DFT results

Within DFT (LDA), Cs1 S1 Se2 V1 (P-1) is found to have a magnetic moment of 0.1 μB per atom.
An yttrium dopant on a zirconium site in In1 Ir2 Zr1 (P4/mmm) (1 out of 8) was studied in r2SCAN+SOC, where its density of states within about 0.4 eV of the Fermi level equals 0.355 states/eV per atom.
Experiment gives MnAlGe (P4/nmm) an ordered moment of 1.4 μB (powder, for Mn, neutron diffraction). Within vdW-DF-cx, Cu2Sb-type MnAlGe (P4/nmm) is found to have a density of states within about 0.4 eV of the Fermi level of 0.520 states/eV per atom, a spin polarisation near the Fermi level of -16.13 % and a largest spin moment on one atom of 2.097 μB.
Pt2 Rh1 Zn3 (P4/mmm) was studied in DFT-r2SCAN, where its lattice constant a equals 3.030 Å, its lattice constant c equals 9.008 Å, its density equals 13.84 g/cm³, its mean distance to the nearest neighbour equals 2.600 Å and its shortest distance between two atoms equals 2.574 Å.
Within DFT-r2SCAN, a neutral Au vacancy (next to 4 Ag and 8 Au) in Au3Ag2 (I4/mmm) (25-atom cell) is found to have a density of states within about 0.4 eV of the Fermi level of 0.246 states/eV per atom.
the Cs2 F5 Nb1 O1 Rb1(1 0 0) surface (I4mm) (thickness t = 13.3 Å) was studied in r2SCAN+D3(BJ)-ATM, where its work function equals 1.7 eV.
Ag3Cu (P4/mmm) was studied in optB86b-vdW, where its density of states within about 0.2 eV of the Fermi level equals 0.280 states/eV per atom and its mean Fermi velocity equals 10.07 10⁵ m/s.
A neutral vacancy on the selenium sublattice (site 1 of 4) in Mg2 Pb1 Se4 Sn1 (Pmm2) (32-atom cell, μ$_i$ = μ$_i$(pure element)) was studied in r2SCAN+SOC (remark: doubtful: it includes the strain energy of another functional's geometry), where its formation energy equals 2.9 eV.
Within DFT (LDA), the In3 Pt2(10-10) surface (P-3m1) (thickness t = 3.9 Å) is found to have a work function of 4.4 eV.
Within RS-DDH, a neutral H interstitial in LiSrCrF6 (P312) (27-atom cell) (remark: doubtful) is found to have a computed widest gap near the Fermi level of 5.722 eV.
Within SevenNet-l3i5+D3(BJ) (machine-learned potential), Au2 F8 Sn1 (P-1) (remark: without LO-TO splitting) is found to have a highest zone-center phonon of 593 cm⁻¹.
Ca1 Ge3 V1 (P6$_3$/mmc) was studied in DFT-HSE06, where its computed band gap equals 0.0 eV.